Simulation summary

rev-vdW-DF2 gives cubic bismuth oxide [Fd-3m] a mean atomic volume of 17.8 Å^3/atom. When Bi2O3 (P-421c) is measured, the volume is 16.91 Å³/atom (diffraction). HSE06@PBE predicts that rhombohedral AlBN2 [R3m] has a calculated lowest direct band-gap energy E_dir of 5.335 eV. HSE06 predicts that a sheet of MoS2 has an E_vac − E_VBM of 6.30 eV. PBEsol predicts that tetragonal bismuth oxychloride has a mean atomic volume of 18.4 Å^3/atom. Measurements on it find a volume of 18.49 Å³/atom (293 K, diffraction). PBE gives Sn2GeSi5 [Cm] (+2.4% uniaxial strain along [001]) an E(ε) − E(0) of 3.872 meV atom⁻¹ and a uniaxial stress σ (positive in tension) of 2.160 GPa. optB88-vdW predicts that ScGaGeSiO7 [P1] has a calculated energy band gap of 3.99 eV. PBE predicts that AlAsO4 [I-4] (on the lattice of AlPO4) has a softest optical mode frequency at q = 0 (negative if unstable) of 146.2 cm^-1, a ⟨ε∞⟩ of 2.488, an orientationally averaged refractive index in the long-wavelength limit of 1.577 and an optical anisotropy Δn (ne − no) of 0.006. In experiments on unstrained AlAsO4 (trigonal, P3121), the refractive index is 1.596 (at 589.6 nm). PBE+U gives orthorhombic Al2Co2Y2O9 [Pbam] a net spin moment of 0.00 Bohr magnetons per atom. PBEsol gives trigonal Zn2HgMg3O6 [P3m1] an E_f of -1.83 eV/atom. r2SCAN predicts that defect chalcopyrite mercury gallium selenide ((001) in-plane biaxial strain of +1%) has a perpendicular strain ε⊥ along the (001) normal of -1.173 %. GFN1-xTB (tight binding) gives Si2CGe [P3m1] (-2.4% uniaxial strain along [0001]) a mean atomic volume of 16.4 Å^3/atom. PBE predicts that NaCu3OS [R3m] has a polycrystalline shear modulus in the Voigt-Reuss-Hill approximation of 4.63 GPa, a VRH-averaged elastic modulus E of 13.33 GPa, a C11 of 41.90 GPa, a C12 of 32.41 GPa and a C13 of 32.07 GPa. r2SCAN+rVV10 predicts that maricite sodium manganese phosphate [Pnma] ((100) in-plane biaxial strain of -1%) (remark: not the ground state) has a calculated energy band gap of 2.89 eV. In the lab, unstrained NaMnPO4 (Pnma) shows a band gap of 5.18 eV (powder, UV-vis absorption). PBEsol gives CuAl2-type RhZr2 ((001) biaxial strain, ε∥ = -2.25%, ε⊥ = 0) a density of electronic states g(E) within roughly 0.2 eV on either side of the Fermi level of 1.254 states/eV per atom, an E(ε) − E(0) of 21.27 meV atom⁻¹ and a ⟨σ∥⟩ (tension positive) of -8.414 GPa. vdW-DF-C09 predicts that orthorhombic Zr2Hf3CN4 [Immm] ((001) in-plane biaxial strain of +2.4%) has a calculated energy band gap of 0.00 eV. MACE-MPA-0 (machine-learned potential) gives In2ScAlO6 [P4/mmm] a mean atomic volume of 11.9 Å^3/atom. GW (G0W0@PBE) predicts that w-aluminum nitride (-2.25% [11-20] uniaxial strain) has a calculated energy band gap of 5.68 eV. Experimentally, unstrained AlN (wurtzite, P63mc) has a band gap of 6.02 eV (298 K). LDA gives orthorhombic Ru3VZr2Si3 [Amm2] a net spin moment of 0.00 Bohr magnetons per atom. HSE06 predicts that β-erbium disilicate has a highest spin moment of any atom of 2.967 Bohr magnetons. Experimentally, it has an ordered moment of 6.61 μB (for Er, at 0.32 K, by neutron diffraction, on a powder). LDA predicts that tetragonal NiPtFeMn [P4mm] ((100) in-plane biaxial strain of +3%) has a lattice parameter c of 7.183 angstrom, a ρ_calc of 12.22 g/cm^3, a ⟨dNN⟩ of 2.509 angstrom, a minimum distance from Fe to its nearest neighbors of 2.466 angstrom, a longest Fe bond length in the first coordination shell of 2.686 angstrom and a perpendicular strain ε⊥ along the (100) normal of -1.567 %. LDA predicts that Hg6PAs3 [R-3m] has a mean atomic volume of 25.0 Å^3/atom. WC gives C14 Os2Zr ((0001) in-plane biaxial strain of +2.4%) a density of electronic states g(E) within roughly 0.4 eV on either side of the Fermi level of 0.959 states/eV per atom. PBEsol gives ThPt2Si2 [I4/mmm] a softest optical mode frequency at q = 0 (negative if unstable) of 42.76 cm^-1. PBEsol predicts that gamma-Si3N4 [Fd-3m] (-0.5% biaxial strain in the (001) plane) has a ρ_calc of 4.045 g/cm^3, a ⟨dNN⟩ of 1.800 angstrom, a minimum distance from Si to its nearest neighbors of 1.771 angstrom, a longest Si bond length in the first coordination shell of 1.883 angstrom and a perpendicular strain ε⊥ along the (001) normal of 0.357 %. When unstrained Si3N4 (γ, spinel, Fd-3m) is measured, the density is 4.03 g/cm³.